Computed values

Ti2Si2O7 (space group C2/m) was studied in r2SCAN meta-GGA (remark: doubtful: it relaxed to a cell whose proportions differ from the given one's by over 8%), where its average volume per atom equals 11.0 Å3/atom.
Sc4InAl2N7 (scandium indium aluminum nitride) (space group R-3m) (P = 4.5 GPa) was studied in DFT (PBEsol), where its average volume per atom equals 10.4 Å3/atom.
Ti2NbMo5 intermetallic (space group I4/mmm) was studied in r2SCAN meta-GGA, where its average volume per atom equals 15.9 Å3/atom.
Within DFT (PBEsol), Ni5PtAl2 intermetallic (space group I4/mmm) is found to have an average volume per atom of 11.6 Å3/atom.
Within SevenNet-0 (machine-learned potential), In2GaAs3 (indium gallium arsenide) (space group C2/m) (remark: doubtful: this method may have relaxed the cell to another structure than the given one) is found to have an average volume per atom of 23.4 Å3/atom.
CeLi2In intermetallic (space group P4/mmm) (ordering with P4/mmm symmetry, 33% of pairs unlike) was studied in PET-OMat-S (machine-learned potential), where its average volume per atom equals 22.3 Å3/atom.
MnFe3 intermetallic (space group P2/m) was studied in PET-OMat-S (machine-learned potential), where its average volume per atom equals 11.2 Å3/atom.
CsRb2MnO4 (space group I-42m) was studied in DFT (PBEsol), where its average volume per atom equals 21.0 Å3/atom.
Within HSE06 hybrid DFT, ordered Zn0.875Hg0.125Se0.875Te0.125 (space group P3m1) (uniaxially strained by -1% along [0001]) is found to have an average volume per atom of 24.5 Å3/atom.
Sb2Se2Te (space group R-3m) (uniaxially strained by +2% along [11-20]) was studied in MACE-MPA-0+D3(BJ) (machine-learned potential), where its average volume per atom equals 28.0 Å3/atom. Measurements on unstrained Sb2Se2Te (R3m) find a volume of 28.79 Å³/atom (diffraction).
Within HSE06 hybrid DFT, BaSr2Cd3O6 (space group C2) is found to have an average volume per atom of 18.3 Å3/atom.
Within DFT-LDA, CsAuF4 (space group P4/mmm) is found to have an average volume per atom of 18.4 Å3/atom.